LaIrIn5 (P4/mmm): theory against experiment

### Lattice constant a
| source | value | notes |
|---|---|---|
| PBE | 4.754 Å | calculated |
| PBEsol | 4.677 Å | calculated |
| r2SCAN | 4.718 Å | calculated |
| measured | 4.69 Å | single crystal, single-crystal X-ray diffraction |

### Lattice constant c
| source | value | notes |
|---|---|---|
| PBEsol | 7.533 Å | calculated |
| PBE | 7.677 Å | calculated |
| r2SCAN | 7.618 Å | calculated |
| measured | 7.579 Å | single crystal, single-crystal X-ray diffraction |